Computed values

[PET-OMat-S (machine-learned potential)] CsRbAl2Cl6 in F-43m: arithmetic mean of the Voigt and Reuss shear moduli = 8.64 GPa, aggregate Young's modulus Y (VRH) = 22.79 GPa, elastic constant C11 = 35.02 GPa, elastic constant C12 = 13.91 GPa, elastic constant C44 = 7.56 GPa, Poisson's ratio from the Hill-averaged bulk and shear moduli = 0.319
[PBEsol] lead(II) metasilicate in Pm-3m: arithmetic mean of the Voigt and Reuss shear moduli = 129.9 GPa, aggregate Young's modulus Y (VRH) = 325.5 GPa, elastic constant C11 = 307.1 GPa, elastic constant C12 = 175.3 GPa, elastic constant C44 = 204.2 GPa; vs expt.: PbSiO3 (amorphous): Young's modulus 44.08 GPa
[MACE-MPA-0 (machine-learned potential)] Ge3CO8 in C2, on the lattice of Si3CO8: arithmetic mean of the Voigt and Reuss shear moduli = 29.14 GPa, aggregate Young's modulus Y (VRH) = 71.47 GPa
[Stillinger-Weber (force field)] Zn2SSe in R3m: arithmetic mean of the Voigt and Reuss shear moduli = 34.29 GPa, aggregate Young's modulus Y (VRH) = 90.50 GPa, elastic constant C11 = 123.9 GPa, elastic constant C12 = 59.73 GPa, elastic constant C13 = 59.57 GPa, elastic constant C33 = 150.2 GPa
[MACE-MPA-0 (machine-learned potential)] Mg3ZnO4 in Cmmm: arithmetic mean of the Voigt and Reuss shear moduli = 96.07 GPa, aggregate Young's modulus Y (VRH) = 238.6 GPa, relative energy vs. the C2/m polymorph = -0.54 meV atom⁻¹
[PET-OMAD-S (machine-learned potential)] Cu2ZnPbS4 in Pmn21: arithmetic mean of the Voigt and Reuss shear moduli = 22.27 GPa, aggregate Young's modulus Y (VRH) = 60.25 GPa, relative energy vs. the I-4 polymorph = 7.35 meV atom⁻¹, Poisson's ratio from the Hill-averaged bulk and shear moduli = 0.353, aggregate compressional wave velocity VP = 4.242 km s⁻¹, speed of sound (shear waves, polycrystal) = 2.023 km s⁻¹
[PBEsol] BaCdF4 in R-3m: arithmetic mean of the Voigt and Reuss shear moduli = 14.21 GPa, aggregate Young's modulus Y (VRH) = 40.22 GPa, elastic constant C11 = 88.22 GPa, elastic constant C12 = 76.38 GPa, elastic constant C13 = 66.45 GPa
[SevenNet-l3i5 (machine-learned potential)] FeCoPdNi in Pmmm: arithmetic mean of the Voigt and Reuss shear moduli = 67.26 GPa, aggregate Young's modulus Y (VRH) = 177.3 GPa
[PBEsol] Hg2Zn2S3Se in P3m1: arithmetic mean of the Voigt and Reuss shear moduli = 20.67 GPa, aggregate Young's modulus Y (VRH) = 55.89 GPa, elastic constant C11 = 84.79 GPa, elastic constant C12 = 47.25 GPa, elastic constant C13 = 47.04 GPa, elastic constant C33 = 120.8 GPa
[PET-OMat-S (machine-learned potential)] CoNiCu in I4mm: arithmetic mean of the Voigt and Reuss shear moduli = 77.35 GPa, aggregate Young's modulus Y (VRH) = 202.2 GPa, elastic constant C11 = 307.2 GPa, elastic constant C12 = 79.01 GPa, elastic constant C13 = 143.3 GPa, elastic constant C33 = 228.3 GPa
[SevenNet-l3i5 (machine-learned potential)] Cu2IrAg in C2/m: arithmetic mean of the Voigt and Reuss shear moduli = 49.82 GPa, aggregate Young's modulus Y (VRH) = 135.2 GPa, Poisson's ratio from the Hill-averaged bulk and shear moduli = 0.357, aggregate compressional wave velocity VP = 4.236 km s⁻¹, speed of sound (shear waves, polycrystal) = 2.000 km s⁻¹, Debye temperature from elastic constants = 276.4 K
[WC] antifluorite dimagnesium stannide, on the lattice of Mg2Pb: arithmetic mean of the Voigt and Reuss shear moduli = 26.50 GPa, aggregate Young's modulus Y (VRH) = 64.39 GPa, elastic constant C11 = 68.58 GPa, elastic constant C12 = 22.19 GPa, elastic constant C44 = 28.96 GPa, Poisson's ratio from the Hill-averaged bulk and shear moduli = 0.215; vs expt.: unstrained Mg2Sn (Fm-3m): shear modulus 34.2 GPa (single crystal, isotropic average of measured single-crystal elastic constants), C11 82.4 GPa (300 K), C12 20.8 GPa (sound velocities), C44 36.6 GPa (300 K)